DFT results

fluorite-type barium difluoride; PBEsol (remark: without LO-TO splitting); ω_max(Γ) 245 cm^-1; vs measured: highest zone-centre phonon = 240.9 cm⁻¹ (fluorite, single crystal, 300 K, Raman spectroscopy)
MoN2Ti (space group P-6m2); r2SCAN (remark: without LO-TO splitting); ω_max(Γ) 583 cm^-1
TaW3 (space group Pm-3m), keeping the TaCo3 lattice; r2SCAN (remark: without LO-TO splitting); ω_max(Γ) 360 cm^-1
BN (space group F-43m); PBE (remark: without LO-TO splitting); ω_max(Γ) 1064 cm^-1; vs measured: highest zone-centre phonon = 1055 cm⁻¹ (zinc blende, UV Raman)
Al2PSb (space group P3m1), -1.5% biaxial strain in the (0001) plane; PBEsol (remark: without LO-TO splitting); ω_max(Γ) 418 cm^-1
C2MoTiV (space group R3m); PET-OMat-S (machine-learned potential) (remark: without LO-TO splitting); ω_max(Γ) 671 cm^-1
C3Nb2Ti (space group P-3m1); PET-MAD-S 1.6 (machine-learned potential) (remark: without LO-TO splitting); ω_max(Γ) 584 cm^-1
AlInN2 (space group P3m1); PBEsol (remark: without LO-TO splitting); ω_max(Γ) 707 cm^-1
GeSi7 (space group P-4m2); PET-OMAD-S (machine-learned potential) (remark: without LO-TO splitting); ω_max(Γ) 496 cm^-1
CdZnSSe (space group P3m1); PBEsol (remark: without LO-TO splitting); ω_max(Γ) 298 cm^-1
NaLi2As (space group Fm-3m); LDA (remark: without LO-TO splitting); ω_max(Γ) 341 cm^-1
Cd2SSe (space group P3m1); PET-OMAD-S (machine-learned potential) (remark: without LO-TO splitting); ω_max(Γ) 260 cm^-1